According to DFT (r2SCAN), TiSi<sub>2</sub>O<sub>6</sub> (#5) has a lattice parameter along the a axis of 9.317 Å, a unit-cell edge length b of 4.913 Å, a lattice parameter c of 5.636 Å, a mass density of 2.576 g/cm3, an average nearest-neighbor distance of 1.640 Å and an interaxial angle β in the conventional cell of 91.03 °.

According to DFT (r2SCAN), Rh<sub>4</sub>NiCu<sub>5</sub> (#156) has a lattice parameter along the a axis of 2.621 Å, a lattice parameter c of 21.09 Å, a mass density of 10.43 g/cm3 and an average nearest-neighbor distance of 2.561 Å.

At the HSE06+D3 level, C<sub>4</sub>O<sub>2</sub>S<sub>4</sub> (#14) shows a lattice parameter along the a axis of 4.058 Å, a unit-cell edge length b of 10.90 Å, a lattice parameter c of 8.438 Å, a mass density of 1.922 g/cm3, an average nearest-neighbor distance of 1.443 Å and an interaxial angle β in the conventional cell of 105.3 °. As measured, it has a = 3.932, b = 10.886, c = 8.3 Å (on the paper's own axes).

According to DFT (r2SCAN), ordered PtSi<sub>0.25</sub>Ge<sub>0.75</sub> (#6) (biaxial ε<sub>∥</sub> = +1%, (100) plane) has a lattice parameter along the a axis of 5.694 Å, a unit-cell edge length b of 3.708 Å, a lattice parameter c of 6.162 Å, a mass density of 13.10 g/cm3, an average nearest-neighbor distance of 2.462 Å and a distance from platinum to the closest atom in its first coordination shell of 2.391 Å.

According to DFT-PBEsol, URhAl (#189) (+2.25% [0001] uniaxial strain) has a lattice parameter along the a axis of 6.644 Å, a lattice parameter c of 4.228 Å, a mass density of 11.34 g/cm3, an average nearest-neighbor distance of 2.687 Å, a distance from aluminum to the closest atom in its first coordination shell of 2.603 Å and a maximum first-shell bond length around aluminum of 3.249 Å. In the lab, unstrained URhAl (P-62m) shows a = 6.965 Å.

According to DFT (r2SCAN), Ca<sub>2</sub>IrZnC (#123) (at 5 GPa) has a lattice parameter along the a axis of 4.959 Å, a lattice parameter c of 3.817 Å, a mass density of 6.186 g/cm3, an average nearest-neighbor distance of 2.381 Å, a distance from iridium to the closest atom in its first coordination shell of 1.909 Å and a maximum first-shell bond length around iridium of 1.909 Å.

At the hybrid DFT (HSE06) level, Al<sub>5</sub>Ga<sub>2</sub>P<sub>6</sub>As (#160) (at 2 GPa) shows a lattice parameter along the a axis of 3.858 Å, a lattice parameter c of 66.15 Å, a mass density of 3.126 g/cm3, an average nearest-neighbor distance of 2.355 Å, a distance from arsenic to the closest atom in its first coordination shell of 2.392 Å and a maximum first-shell bond length around arsenic of 2.432 Å.

According to DFT (r2SCAN), Y3RhAgPdGa3 (P-6) (+0.75% uniaxial strain along [11-20]) has a lattice parameter along the a axis of 7.360 Å, a lattice parameter c of 3.793 Å, a mass density of 7.370 g/cm3, an average nearest-neighbor distance of 2.762 Å, a distance from palladium to the closest atom in its first coordination shell of 2.817 Å and a maximum first-shell bond length around palladium of 2.901 Å.

According to DFT (r2SCAN), MnRh<sub>2</sub>Ga (#225) has a lattice parameter along the a axis of 6.027 Å, a mass density of 10.02 g/cm3 and an average nearest-neighbor distance of 2.610 Å.

At the hybrid DFT (HSE06) level, Pb<sub>2</sub>Zn<sub>2</sub>SeTe<sub>3</sub> (#115) shows a lattice parameter along the a axis of 4.435 Å, a lattice parameter c of 14.24 Å, a mass density of 5.970 g/cm3 and an average nearest-neighbor distance of 2.790 Å.

At the DFT (r2SCAN) level, TaGeNi<sub>12</sub>Ga<sub>2</sub> (#139) shows a lattice parameter along the a axis of 5.068 Å, a lattice parameter c of 14.08 Å, a mass density of 10.08 g/cm3, an average nearest-neighbor distance of 2.486 Å, a distance from gallium to the closest atom in its first coordination shell of 2.470 Å and a maximum first-shell bond length around gallium of 2.543 Å.

At the hybrid DFT (HSE06) level, Cd<sub>5</sub>Be<sub>3</sub>S<sub>7</sub>Te (#8) (-3% [010] uniaxial strain) shows a lattice parameter along the a axis of 14.01 Å, a unit-cell edge length b of 7.580 Å, a lattice parameter c of 6.442 Å, a mass density of 4.570 g/cm3, an average nearest-neighbor distance of 2.267 Å and a distance from beryllium to the closest atom in its first coordination shell of 2.059 Å.

At the DFT-PBEsol level, CrFe<sub>5</sub>Al<sub>4</sub> (#123) shows a lattice parameter along the a axis of 2.812 Å, a lattice parameter c of 14.26 Å, a mass density of 6.469 g/cm3 and an average nearest-neighbor distance of 2.427 Å.

At the DFT (r2SCAN) level, V<sub>2</sub>MoSi (#40) shows a lattice parameter along the a axis of 4.729 Å, a unit-cell edge length b of 6.729 Å, a lattice parameter c of 6.735 Å, a mass density of 7.002 g/cm3 and an average nearest-neighbor distance of 2.432 Å.

According to DFT-PBEsol, ordered Hf<sub>0.8</sub>Zr<sub>0.2</sub>Mn (#123) (ferromagnetically ordered) has a lattice parameter along the a axis of 3.122 Å, a lattice parameter c of 15.65 Å, a mass density of 11.76 g/cm3 and an average nearest-neighbor distance of 2.703 Å.

According to DFT (r2SCAN), Zr<sub>4</sub>TiAl<sub>3</sub> (#69) has a lattice parameter along the a axis of 6.301 Å, a unit-cell edge length b of 7.842 Å, a lattice parameter c of 12.73 Å, a mass density of 5.215 g/cm3 and an average nearest-neighbor distance of 2.942 Å.

At the HSE06+D3 level, CSe2 (P42/mnm) (at 0.5 GPa) shows a lattice parameter along the a axis of 5.512 Å, a lattice parameter c of 6.209 Å, a mass density of 2.992 g/cm3, an average nearest-neighbor distance of 1.684 Å, a distance from selenium to the closest atom in its first coordination shell of 1.684 Å and a maximum first-shell bond length around selenium of 1.684 Å.

According to hybrid DFT (HSE06), NaCaIrH6 (I-4m2) has a lattice parameter along the a axis of 5.085 Å, a lattice parameter c of 7.198 Å, a mass density of 4.662 g/cm3 and an average nearest-neighbor distance of 1.865 Å.

At the DFT (r2SCAN) level, Sc<sub>4</sub>IrAg<sub>2</sub>Zn (#166) (at 4 GPa) shows a lattice parameter along the a axis of 4.670 Å, a lattice parameter c of 22.88 Å, a mass density of 7.530 g/cm3, an average nearest-neighbor distance of 2.801 Å, a distance from scandium to the closest atom in its first coordination shell of 2.751 Å and a maximum first-shell bond length around scandium of 3.290 Å.

According to DFT (r2SCAN), Sc<sub>5</sub>Ag<sub>4</sub>Al (#123) has a lattice parameter along the a axis of 3.408 Å, a lattice parameter c of 17.08 Å, a mass density of 5.718 g/cm3, an average nearest-neighbor distance of 2.941 Å, a distance from aluminum to the closest atom in its first coordination shell of 2.954 Å and a maximum first-shell bond length around aluminum of 2.954 Å.

At the DFT-PBEsol level, BaCdAsF (#129) (-1.5% [001] uniaxial strain) shows a lattice parameter along the a axis of 4.405 Å, a lattice parameter c of 9.311 Å, a mass density of 6.319 g/cm3, an average nearest-neighbor distance of 2.703 Å, a distance from barium to the closest atom in its first coordination shell of 2.635 Å and a maximum first-shell bond length around barium of 2.635 Å. Experiment gives unstrained BaCdAsF (P4/nmm) a = 4.401 Å (powder).

According to DFT (r2SCAN), Ca<sub>4</sub>Zn<sub>2</sub>N<sub>2</sub>BiSb (#123) has a lattice parameter along the a axis of 7.114 Å, a lattice parameter c of 4.044 Å, a mass density of 5.273 g/cm3, an average nearest-neighbor distance of 2.460 Å, a distance from bismuth to the closest atom in its first coordination shell of 3.253 Å and a maximum first-shell bond length around bismuth of 3.557 Å.

At the DFT-PBEsol level, Cu<sub>2</sub>HgAl<sub>2</sub>S<sub>5</sub> (#1) (ordering with Cm symmetry, 68% of pairs unlike) shows a lattice parameter along the a axis of 3.765 Å, a unit-cell edge length b of 5.409 Å, a lattice parameter c of 10.04 Å, a mass density of 4.651 g/cm3 and an average nearest-neighbor distance of 2.277 Å.

At the hybrid DFT (HSE06) level, CdAs<sub>2</sub> (#98) shows a lattice parameter along the a axis of 8.058 Å, a lattice parameter c of 4.705 Å, a mass density of 5.702 g/cm3, an average nearest-neighbor distance of 2.530 Å, a distance from arsenic to the closest atom in its first coordination shell of 2.431 Å and a maximum first-shell bond length around arsenic of 2.726 Å. Experiment gives it a = 7.95, c = 4.68 Å (tetragonal) and a density of 5.64 g/cm³ (tetragonal).

According to DFT-PBEsol, cubic perovskite LiBaH<sub>3</sub> has a lattice parameter along the a axis of 3.949 Å, a mass density of 3.972 g/cm3 and an average nearest-neighbor distance of 2.138 Å. In experiments on LiBaH3 (Pm-3m), a = 4.023 Å (inverse cubic perovskite, 298 K, XRD) and the density is 3.756 g/cm³ (perovskite, X-ray powder diffraction).

At the DFT (r2SCAN) level, V10Ru (C2/m) (-1% biaxial strain in the (001) plane) shows a lattice parameter along the a axis of 12.10 Å, a unit-cell edge length b of 4.197 Å, a lattice parameter c of 6.510 Å, a mass density of 7.026 g/cm3, an average nearest-neighbor distance of 2.514 Å and a distance from vanadium to the closest atom in its first coordination shell of 2.468 Å.

According to HSE06+D3, C<sub>10</sub>H<sub>14</sub>O<sub>4</sub>Pt (#2) (biaxial ε<sub>∥</sub> = -1.6%, (001) plane) has a lattice parameter along the a axis of 5.695 Å, a unit-cell edge length b of 6.775 Å, a lattice parameter c of 7.929 Å, a mass density of 2.464 g/cm3, an average nearest-neighbor distance of 1.171 Å and a distance from platinum to the closest atom in its first coordination shell of 1.978 Å. Experimentally, C10H14O4Pt (P-1) has a = 5.724, b = 7.075, c = 7.942 Å (single crystal, 200 K, single-crystal X-ray diffraction, on the paper's own axes).

At the r2SCAN+D3(BJ) level, CaPS<sub>3</sub> (#148) shows a lattice parameter along the a axis of 6.488 Å, a lattice parameter c of 19.26 Å, a mass density of 2.374 g/cm3 and an average nearest-neighbor distance of 2.186 Å.

According to DFT (r2SCAN), Ge6Se5Te (C2/m) (+1.5% uniaxial strain along [100]) has a lattice parameter along the a axis of 13.50 Å, a unit-cell edge length b of 4.019 Å, a lattice parameter c of 11.55 Å, a mass density of 5.615 g/cm3, an average nearest-neighbor distance of 2.661 Å and a distance from selenium to the closest atom in its first coordination shell of 2.555 Å.

According to r2SCAN+rVV10, Pt3SSe5 (Cm) has a lattice parameter along the a axis of 12.38 Å, a unit-cell edge length b of 3.700 Å, a lattice parameter c of 8.333 Å, a mass density of 8.905 g/cm3, an average nearest-neighbor distance of 2.475 Å and an interaxial angle β in the conventional cell of 98.66 °.

At the HSE06+D3 level, C<sub>4</sub>H<sub>7</sub>BrINS<sub>2</sub> (#9) (-1.5% [100] uniaxial strain) shows a lattice parameter along the a axis of 15.50 Å, a unit-cell edge length b of 5.853 Å, a lattice parameter c of 12.35 Å, a mass density of 2.424 g/cm3, an average nearest-neighbor distance of 1.390 Å and a distance from sulfur to the closest atom in its first coordination shell of 1.692 Å. As measured, C4H7BrINS2 (Cc) has a = 15.687, b = 5.807, c = 12.675 Å (293 K, X-ray diffraction, on the paper's own axes).

According to r2SCAN+D3(BJ), AgNCO (P21/m) has a lattice parameter along the a axis of 3.278 Å, a unit-cell edge length b of 6.144 Å, a lattice parameter c of 5.594 Å, a mass density of 4.422 g/cm3, an average nearest-neighbor distance of 1.425 Å and an interaxial angle β in the conventional cell of 92.55 °. As measured, it has a = 5.474, b = 6.378, c = 3.417 Å (neutron powder diffraction, on the paper's own axes) and a density of 4 g/cm³ (cyanate).